DFT results

r²SCAN predicts that La<sub>6</sub>Bi<sub>3</sub>PSe<sub>2</sub> in C2/m, monoclinic has a mean distance from the Bi site to its 6 nearest neighbours of 3.269 Å. HSE predicts that CaSnAs<sub>2</sub>O<sub>8</sub> in C2/m, monoclinic has a theoretical band gap of 4.2 eV. GFN1-xTB (tight binding) gives GaB3N4 in Imm2 (at 2 GPa) a volume of 10 Å³/atom. r²SCAN gives NaCuZrSe3 in Cmcm a volume of 22 Å³/atom. PET-MAD-S 1.6 (machine-learned potential) predicts that InCuAl<sub>2</sub>O<sub>4</sub> in P-6m2, hexagonal (-1.5% strain applied along the [11-20] axis) has an energy relative to the unstrained cell of 2.197 meV/atom and a uniaxial stress, positive in tension of -4.436 GPa. WC predicts that Ru2NiCuAl2 in P4mm (at 20 GPa) has a volume of 12 Å³/atom. r²SCAN gives Ca<sub>5</sub>PdAg<sub>4</sub> in P4/mmm, tetragonal a density of states within about 0.2 eV of the Fermi level of 0.573 states/eV per atom. r²SCAN predicts that CsCl-type MnV has a density of 7.544 g/cm³, a mean distance to the nearest neighbour of 2.474 Å, a lattice constant a of 2.856 Å and a mean distance from the V site to its 8 nearest neighbours of 2.474 Å. Experimentally, MnV (Pm-3m) has a = 2.904 Å (powder, X-ray Debye-Scherrer). SCAN gives HfPdMnGa in F-43m, cubic a density of states within about 0.2 eV of the Fermi level of 0.128 states/eV per atom. PET-MAD-S 1.6 (machine-learned potential) gives YScTl<sub>2</sub>Se<sub>4</sub> in P-1, triclinic (P-1 configuration) a shear modulus (Hill average) of 26.52 GPa, a Young's modulus (Hill average) of 65.56 GPa, a highest zone-centre vibration of the computed cell of 235.2 cm⁻¹, an energy relative to the P2/m order of -2.604 meV/atom, a Poisson's ratio (Hill average) of 0.236 and a longitudinal speed of sound in a polycrystal of 3.453 km/s. DFT-LDA gives AgNiI<sub>4</sub> in C2, monoclinic (+3% [010]/[100] shear strain) a net moment of 0.0 μB/atom. CHGNet 0.3.0+D3(BJ) (machine-learned potential) gives C14H16Cu2N8S4 in P-1 (remark: without LO-TO splitting) a top optical phonon of 3473 cm-1.